Pb3Zn3STe5 [P3m1] by PBEsol+D3(BJ) → computed band gap 0.80 eV
YNaOS [P3m1] by DFT-PBEsol → formation energy per atom -1.96 eV atom⁻¹
Al2S3 [R-3c], under biaxial strain of +3% in the (0001) plane by DFT-PBE → static dielectric constant 17.7
BN, sheet by DFT-PBE → computed band gap 4.68 eV
Ni4In [P-6m2], constrained to the Cu4In lattice by DFT (r2SCAN) → net magnetization 0.50 μB/atom
VPtTe4 [P2/m], at a pressure of 6 GPa by PET-OMat-S (machine-learned potential) → volume 23.8 Å³/atom
cubic BaZrO3 [Pm-3m], -0.75% biaxial strain in the (001) plane by HSE06@PBE → computed minimum direct band gap 5.243 eV [observed: unstrained BaZrO3 (cubic perovskite, Pm-3m): smallest direct gap 4.86 eV (UV-visible transmittance)]
ZrMo2O8, two-dimensional (2D) nanosheet, uniaxial strain of +3.2% in the sheet plane, transverse to the shortest primitive vector by DFT (r2SCAN) (remark: doubtful) → mh* (harmonic average over directions) 6.329 m_e
Cd5Zn3S4Se4 [Cm] by PET-MAD-S 1.6 (machine-learned potential) → formation energy per atom -0.81 eV atom⁻¹
ordered Ge0.375Si0.625 [P3m1] by Tersoff (force field) → lowest q = 0 optical phonon frequency ν_opt (minus sign if imaginary) 80.85 cm⁻¹
CoIrNiAl [Pmmm] by DFT-PBEsol → formation energy per atom -0.34 eV atom⁻¹
ordered Zr0.5Ti0.5O2 [Cmmm], -2.4% biaxial strain in (100), no Poisson relaxation by DFT-PBE → E_strained − E_unstrained 25.34 meV/atom, direction-averaged in-plane stress σip (positive for tension) -14.60 GPa
rhombohedral Sb [R-3m], at a pressure of 1.5 GPa by DFT-PBEsol → lattice parameter a 4.298 Å, c-axis lattice parameter 10.87 Å, calculated density 6.979 g/cm3, average nearest-neighbor distance 2.920 Å, shortest Sb nearest-neighbour distance 2.920 Å, longest center-to-vertex distance in the Sb coordination polyhedron 3.239 Å [observed: Sb (grey, R-3m) at ambient pressure: density 6.69 g/cm³; Sb (rhombohedral, R-3m) at ambient pressure: a = 4.308 Å (hexagonal axes)]
zircon-type LuPO4 by DFT-PBEsol → me* 0.47 m_e
ThTi2O6 [C2/c] by DFT-PBEsol → average high-frequency dielectric constant 5.775, directionally averaged long-wavelength refractive index 2.403
WSSe [Cm], +1.6% biaxial strain in the (100) plane, other dimensions held by GFN1-xTB (tight binding) → me* 0.60 m_e
CaSnSe2 [R-3m] by DFT-PBE → volume 27.7 Å³/atom
In3AlP2N2 [Cm] by DFT (r2SCAN) → N(E) within ~0.4 eV of EF 0.084 states/eV per atom, relative energy vs. Amm2 ordering 28.63 meV/atom
ordered Hf0.25Ti0.75O2 [P2/m], under biaxial strain of -1.5% in the (100) plane by GFN1-xTB (tight binding) → volume 9.6 Å³/atom
Cd2MgS2Se [Imm2] by DFT-PBE → volume 26.3 Å³/atom
Ni [Fm-3m], +0.8% uniaxial deformation along [001] by DFT (LDA) → computed band gap 0.00 eV [observed: unstrained Ni (Fm-3m): band gap 0 eV (a metal, no gap)]
cubic Na3PSe4 by DFT (LDA) → shear modulus (VRH average) 8.28 GPa, Hill Young's modulus EH 22.57 GPa, elastic stiffness coefficient c11 45.81 GPa, elastic stiffness coefficient c12 18.38 GPa, elastic stiffness coefficient c44 5.83 GPa
AgCu2Al [Imm2] by PET-MAD-S 1.6 (machine-learned potential) → shear modulus (VRH average) 44.32 GPa, Hill Young's modulus EH 118.4 GPa, ν (Hill average) 0.335, aggregate compressional wave velocity VP 4.727 km s⁻¹, speed of sound (shear waves, polycrystal) 2.353 km s⁻¹, Debye temperature (elastic) 329.4 K
CuBiPCl [P3m1] by PBE+D3(BJ) (remark: doubtful) → me* 0.43 m_e